First-principles data

At the DFT-r2SCAN level, a (2 0 1)-oriented surface of Ga1 Rh5 Ti2 in Pbam, no. 55 shows a workfunction of 4.74 eV. At the DFT-r2SCAN level, Ti3Rh2 in P4/mmm shows a v_F (rms) of 3.23 10⁵ m/s, an intraband plasma frequency for a-axis polarisation of 4.69 eV, a plasma frequency for light polarized along b of 4.69 eV and a ħω_p,c of 2.41 eV. At the DFT-r2SCAN level, Ge1 Pd1 Tb1 in Imm2, no. 44 (remark: 4f moments left out) shows a net magnetization of 0.00 Bohr magnetons per atom. According to DFT-r2SCAN, a neutral missing N atom in Mo1 N2 Y1 in Pnma, no. 62 has a total magnetic moment difference (cell with one vacancy minus perfect cell) of 0.00 μ_B. At the DFT-r2SCAN level, a (0001)-oriented surface of Li1 O2 Sc1 in R-3m, no. 166 shows an IP of 4.47 eV. According to the study of a defect (r²SCAN, against HSE06's band edges), Sn on P's site in Zn2GaPN4 in I-4 has a defect formation energy for a midgap Fermi level, minimized over the allowed atomic chemical potentials of 3.89 eV and a formation energy of the defect on its preferred site (Fermi level at midgap, most favourable chemical potentials) of 3.89 eV. At the r²SCAN+rVV10 level, Pd3S in Cmcm shows a D_calc of 9.43 g/cc, a formation energy with respect to competing phases of 2 meV atom⁻¹, an E_coh per atom of 4.37 eV/atom and an electronic density of states at the Fermi level N(E_F) of 0.25 per eV per atom. In the lab, Pd3S (Ama2) shows a density of 9.58 g/cm³ (single crystal). According to DFT-r2SCAN, O8 Ta2 Zn3 in C2/c, no. 15 has a V/N of 12.2 Å3/atom. Experiment gives it a volume of 12.26 Å³/atom (diffraction).